Q: What does phonons alone in r²SCAN, at 300 K give for Be$_4$CoNi$_3$ in Im$\bar{3}$m, cubic (spin-orbit: if heavy)?
A: The phonon-limited resistivity at 300 K is 3.67 μΩ cm and the mean free path of electrons at 300 K in r2SCAN, with any correction for spin-orbit coupling is 43.9 nm.

Experiment gives ThN (Fm-3m) a resistivity of 20 μΩ cm (fcc).
Task: estimate the the Boltzmann equation for a metal (on r²SCAN's electron-phonon coupling, with PBEsol's spin-orbit correction) result for NaCl-type thorium mononitride (spin-orbit: if heavy).
Answer: phonon-limited resistivity at 300 K 21.92 μΩ cm, phonon-limited resistivity at 300 K along the best direction in r2SCAN, with any correction for spin-orbit coupling 21.92 μΩ cm, ratio of the highest to the lowest resistivity by direction in r2SCAN, with any correction for spin-orbit coupling 1.00, mean free path of electrons at 300 K in r2SCAN, with any correction for spin-orbit coupling 4.4 nm, Drude lifetime of the electrons at 300 K in r2SCAN, with any correction for spin-orbit coupling 4.9 fs and resistivity at 300 K of a square wire 8 nm wide in r2SCAN, with any correction for spin-orbit coupling 31.1 μΩ cm

Q: What does the Boltzmann equation for a metal (on r²SCAN's electron-phonon coupling, with PBEsol's spin-orbit correction) give for Au$_2$Pd$_7$Sc$_3$ in P4/mmm, tetragonal (spin-orbit: if heavy)?
A: The phonon-limited resistivity at 300 K is 6.40 μΩ cm, the phonon-limited resistivity at 300 K along the best direction in r2SCAN, with any correction for spin-orbit coupling is 6.33 μΩ cm, the ratio of the highest to the lowest resistivity by direction in r2SCAN, with any correction for spin-orbit coupling is 1.02, the mean free path of electrons at 300 K in r2SCAN, with any correction for spin-orbit coupling is 49.3 nm, the Drude lifetime of the electrons at 300 K in r2SCAN, with any correction for spin-orbit coupling is 61.3 fs and the resistivity at 300 K of a square wire 8 nm wide in r2SCAN, with any correction for spin-orbit coupling is 21.0 μΩ cm.

Q: What does the Boltzmann equation for a metal (on r²SCAN's electron-phonon coupling, with PBEsol's spin-orbit correction) give for AsTeZr$_2$ in P6$_3$/mmc, hexagonal (spin-orbit: if heavy)?
A: The phonon-limited resistivity at 300 K is 41.42 μΩ cm, the phonon-limited resistivity at 300 K along the best direction in r2SCAN, with any correction for spin-orbit coupling is 33.63 μΩ cm, the ratio of the highest to the lowest resistivity by direction in r2SCAN, with any correction for spin-orbit coupling is 2.29, the mean free path of electrons at 300 K in r2SCAN, with any correction for spin-orbit coupling is 4.7 nm, the Drude lifetime of the electrons at 300 K in r2SCAN, with any correction for spin-orbit coupling is 8.1 fs and the resistivity at 300 K of a square wire 8 nm wide in r2SCAN, with any correction for spin-orbit coupling is 49.6 μΩ cm.

Q: What does the Boltzmann equation for a metal (on r²SCAN's electron-phonon coupling, with PBEsol's spin-orbit correction) give for SbSc$_2$Te in R$\bar{3}$m, rhombohedral (spin-orbit: if heavy)?
A: The phonon-limited resistivity at 300 K is 24.60 μΩ cm, the phonon-limited resistivity at 300 K along the best direction in r2SCAN, with any correction for spin-orbit coupling is 23.43 μΩ cm, the ratio of the highest to the lowest resistivity by direction in r2SCAN, with any correction for spin-orbit coupling is 1.17, the mean free path of electrons at 300 K in r2SCAN, with any correction for spin-orbit coupling is 7.1 nm, the Drude lifetime of the electrons at 300 K in r2SCAN, with any correction for spin-orbit coupling is 12.1 fs and the resistivity at 300 K of a square wire 8 nm wide in r2SCAN, with any correction for spin-orbit coupling is 45.0 μΩ cm.

Task: estimate the phonons alone in r²SCAN, at 300 K result for theta-CuGa$_2$ (spin-orbit: if heavy).
Answer: phonon-limited resistivity at 300 K 7.31 μΩ cm and mean free path of electrons at 300 K in r2SCAN, with any correction for spin-orbit coupling 14.1 nm

Task: estimate the the Boltzmann equation for a metal (on r²SCAN's electron-phonon coupling, with PBEsol's spin-orbit correction) result for InLuRh$_2$ in Fm$\bar{3}$m, cubic (spin-orbit: if heavy).
Answer: phonon-limited resistivity at 300 K 13.49 μΩ cm, phonon-limited resistivity at 300 K along the best direction in r2SCAN, with any correction for spin-orbit coupling 13.49 μΩ cm, ratio of the highest to the lowest resistivity by direction in r2SCAN, with any correction for spin-orbit coupling 1.00, mean free path of electrons at 300 K in r2SCAN, with any correction for spin-orbit coupling 29.5 nm, Drude lifetime of the electrons at 300 K in r2SCAN, with any correction for spin-orbit coupling 38.0 fs and resistivity at 300 K of a square wire 8 nm wide in r2SCAN, with any correction for spin-orbit coupling 62.5 μΩ cm

Q: What does phonons alone in PBEsol, with the spins held in order, at 300 K give for cubic Fe4MnY in No. 216 (remark: relaxed again to a volume 10% smaller than its try's)?
A: The phonon-limited resistivity at 300 K is 34.22 μΩ cm and the phonon-limited mean free path of electrons at 300 K is 3.4 nm.

Q: What does phonons alone in r²SCAN, at 300 K give for BeGeZr in P6$_3$/mmc, hexagonal (spin-orbit: if heavy)?
A: The phonon-limited resistivity at 300 K is 16.15 μΩ cm and the mean free path of electrons at 300 K in r2SCAN, with any correction for spin-orbit coupling is 30.8 nm.

Q: What does phonons alone in r²SCAN, at 300 K give for Co$_2$P (dicobalt phosphide) in Fm$\bar{3}$m, cubic (spin-orbit: if heavy)?
A: The phonon-limited resistivity at 300 K is 4.59 μΩ cm and the mean free path of electrons at 300 K in r2SCAN, with any correction for spin-orbit coupling is 18.2 nm.

Task: estimate the phonons alone in r²SCAN, at 300 K result for Al$_5$Nb$_2$Zn in P4/mmm, tetragonal (spin-orbit: if heavy).
Answer: phonon-limited resistivity at 300 K 30.55 μΩ cm and mean free path of electrons at 300 K in r2SCAN, with any correction for spin-orbit coupling 9.9 nm

Q: What does phonons alone in r²SCAN, at 300 K give for B$_2$Sc$_2$Se in P$\bar{6}$m2, hexagonal (spin-orbit: if heavy)?
A: The phonon-limited resistivity at 300 K is 19.34 μΩ cm and the mean free path of electrons at 300 K in r2SCAN, with any correction for spin-orbit coupling is 8.0 nm.

Task: estimate the phonons alone in r²SCAN, at 300 K result for C15 Be$_2$Cu (spin-orbit: if heavy).
Answer: phonon-limited resistivity at 300 K 4.77 μΩ cm and mean free path of electrons at 300 K in r2SCAN, with any correction for spin-orbit coupling 30.2 nm

Task: estimate the phonons alone in r²SCAN, at 300 K result for AlGeTi in Cmcm, orthorhombic (spin-orbit: if heavy).
Answer: phonon-limited resistivity at 300 K 17.86 μΩ cm and mean free path of electrons at 300 K in r2SCAN, with any correction for spin-orbit coupling 9.3 nm

Experimentally, Ta2N (phase not stated) has a resistivity of 263 μΩ cm (293 K).
Task: estimate the the Boltzmann equation for a metal (on r²SCAN's electron-phonon coupling, with PBEsol's spin-orbit correction) result for Ta$_2$N (ditantalum nitride) in P$\bar{3}$m1, trigonal (spin-orbit: if heavy).
Answer: phonon-limited resistivity at 300 K 19.30 μΩ cm, phonon-limited resistivity at 300 K along the best direction in r2SCAN, with any correction for spin-orbit coupling 13.52 μΩ cm, ratio of the highest to the lowest resistivity by direction in r2SCAN, with any correction for spin-orbit coupling 1.82, mean free path of electrons at 300 K in r2SCAN, with any correction for spin-orbit coupling 5.5 nm, Drude lifetime of the electrons at 300 K in r2SCAN, with any correction for spin-orbit coupling 6.7 fs and resistivity at 300 K of a square wire 8 nm wide in r2SCAN, with any correction for spin-orbit coupling 22.5 μΩ cm

Q: What does phonons alone in r²SCAN, at 300 K give for B$_5$CMg$_3$ in P$\bar{6}$m2, hexagonal (spin-orbit: if heavy)?
A: The phonon-limited resistivity at 300 K is 6.62 μΩ cm and the mean free path of electrons at 300 K in r2SCAN, with any correction for spin-orbit coupling is 22.8 nm.

Q: What does the Boltzmann equation for a metal (on r²SCAN's electron-phonon coupling, with PBEsol's spin-orbit correction) give for Th4C3Sb in R-3m (spin-orbit: if heavy)?
A: The phonon-limited resistivity at 300 K is 51.47 μΩ cm, the phonon-limited resistivity at 300 K along the best direction in r2SCAN, with any correction for spin-orbit coupling is 35.11 μΩ cm, the ratio of the highest to the lowest resistivity by direction in r2SCAN, with any correction for spin-orbit coupling is 21.66, the mean free path of electrons at 300 K is 5.1 nm, the Drude lifetime of the electrons at 300 K in r2SCAN, with any correction for spin-orbit coupling is 10.3 fs and the resistivity at 300 K of a square wire 8 nm wide in r2SCAN, with any correction for spin-orbit coupling is 49.3 μΩ cm.

Task: estimate the the Boltzmann equation for a metal (on r²SCAN's electron-phonon coupling, with PBEsol's spin-orbit correction) result for Cr3Re2C4 in R3m (spin-orbit: if heavy).
Answer: phonon-limited resistivity at 300 K 22.43 μΩ cm, phonon-limited resistivity at 300 K along the best direction in r2SCAN, with any correction for spin-orbit coupling 21.33 μΩ cm, ratio of the highest to the lowest resistivity by direction in r2SCAN, with any correction for spin-orbit coupling 1.17, mean free path of electrons at 300 K in r2SCAN, with any correction for spin-orbit coupling 6.3 nm, Drude lifetime of the electrons at 300 K in r2SCAN, with any correction for spin-orbit coupling 15.1 fs and resistivity at 300 K of a square wire 8 nm wide in r2SCAN, with any correction for spin-orbit coupling 31.7 μΩ cm

Task: estimate the phonons alone in PBEsol, with the spins held in order, at 300 K result for full-Heusler GeMnRh$_2$.
Answer: phonon-limited resistivity at 300 K 23.58 μΩ cm and phonon-limited mean free path of electrons at 300 K 7.9 nm

Task: estimate the the Boltzmann equation for a metal (on r²SCAN's electron-phonon coupling, with PBEsol's spin-orbit correction) result for Sc3As2Te in P-3m1 (spin-orbit: if heavy).
Answer: phonon-limited resistivity at 300 K 19.54 μΩ cm, phonon-limited resistivity at 300 K along the best direction in r2SCAN, with any correction for spin-orbit coupling 14.84 μΩ cm, ratio of the highest to the lowest resistivity by direction in r2SCAN, with any correction for spin-orbit coupling 3.60, mean free path of electrons at 300 K in r2SCAN, with any correction for spin-orbit coupling 14.0 nm, Drude lifetime of the electrons at 300 K in r2SCAN, with any correction for spin-orbit coupling 24.2 fs and resistivity at 300 K of a square wire 8 nm wide in r2SCAN, with any correction for spin-orbit coupling 37.1 μΩ cm

In the lab, CuZn (Pm-3m) shows a resistivity of 5 μΩ cm.
Q: What does phonons alone in r²SCAN, at 300 K give for beta-brass (CuZn) in Pm$\bar{3}$m, cubic (spin-orbit: if heavy)?
A: The phonon-limited resistivity at 300 K is 3.93 μΩ cm and the mean free path of electrons at 300 K in r2SCAN, with any correction for spin-orbit coupling is 18.7 nm.

Task: estimate the the Boltzmann equation for a metal (on r²SCAN's electron-phonon coupling, with PBEsol's spin-orbit correction) result for CHf$_2$N in P4/mmm, tetragonal (spin-orbit: if heavy).
Answer: phonon-limited resistivity at 300 K 12.51 μΩ cm, phonon-limited resistivity at 300 K along the best direction in r2SCAN, with any correction for spin-orbit coupling 11.24 μΩ cm, ratio of the highest to the lowest resistivity by direction in r2SCAN, with any correction for spin-orbit coupling 1.18, mean free path of electrons at 300 K in r2SCAN, with any correction for spin-orbit coupling 9.5 nm, Drude lifetime of the electrons at 300 K in r2SCAN, with any correction for spin-orbit coupling 9.1 fs and resistivity at 300 K of a square wire 8 nm wide in r2SCAN, with any correction for spin-orbit coupling 18.4 μΩ cm

Q: What does phonons alone in r²SCAN, at 300 K give for Ti2GaC MAX phase in P63/mmc (spin-orbit: if heavy)?
A: The phonon-limited resistivity at 300 K is 14.70 μΩ cm and the mean free path of electrons at 300 K in r2SCAN, with any correction for spin-orbit coupling is 11.7 nm.

As measured, WP (orthorhombic MnP-type (B31), Pnma) has a resistivity of 40 μΩ cm (single crystal, 295 K, four-probe resistivity).
Q: What does the Boltzmann equation for a metal (on r²SCAN's electron-phonon coupling, with PBEsol's spin-orbit correction) give for WP (tungsten phosphide) in P$\bar{6}$m2, hexagonal (spin-orbit: if heavy)?
A: The phonon-limited resistivity at 300 K is 10.91 μΩ cm, the phonon-limited resistivity at 300 K along the best direction in r2SCAN, with any correction for spin-orbit coupling is 7.95 μΩ cm, the ratio of the highest to the lowest resistivity by direction in r2SCAN, with any correction for spin-orbit coupling is 1.68, the mean free path of electrons at 300 K in r2SCAN, with any correction for spin-orbit coupling is 10.0 nm, the Drude lifetime of the electrons at 300 K in r2SCAN, with any correction for spin-orbit coupling is 12.7 fs and the resistivity at 300 K of a square wire 8 nm wide in r2SCAN, with any correction for spin-orbit coupling is 15.0 μΩ cm.